Calculated properties

cubic perovskite barium zirconate
functional: optB86b-vdW
volume: 14.8 Å³/atom
measured: volume = 14.73 Å³/atom (diffraction)

CdHgSe5Zn3 in Imm2
functional: DD-RSH-CAM
computed band gap: 1.81 eV